Simulation summary

Q: What does HSE06 give for Ga4As2O9 in P321?
A: The calculated band gap Eg is 5.21 eV.

Task: estimate the HSE06 result for YAuS2 in R-3m.
Answer: calculated band gap Eg 2.26 eV

Q: What does PBE give for CrF3 (chromium(III) fluoride) in R-3c?
A: The calculated band gap Eg is 1.73 eV.

Q: What does HSE06 give for YAg3Cl6 in R3?
A: The calculated band gap Eg is 4.06 eV.

Task: estimate the HSE06 result for SrV2O6 (strontium metavanadate) in Pmn21.
Answer: calculated band gap Eg 4.55 eV

Q: What does HSEsol give for NbS2Br2 in C2/m?
A: The calculated band gap Eg is 2.42 eV.

Q: What does r2SCAN+rVV10 give for SrBiSnI4 in R-3m?
A: The calculated band gap Eg is 0.23 eV.

Q: What does r2SCAN+rVV10 give for GdTh2Sb3 in P63/mmc?
A: The calculated band gap Eg is 0.00 eV.

Q: What does HSE06 give for AgAlSe2 (silver aluminum selenide) in P3m1?
A: The calculated band gap Eg is 1.87 eV.
Experiment gives AgAlSe2 (I-42d) a band gap of 2.55 eV.

Task: estimate the HSE06 result for KSrMgF5 in P4/nmm.
Answer: calculated band gap Eg 8.55 eV

Task: estimate the HSE06 result for NaLi2YSb2 in P63/mmc.
Answer: calculated band gap Eg 0.50 eV

Q: What does r2SCANh give for Zn2SiSe4 in I-42m?
A: The calculated band gap Eg is 3.19 eV.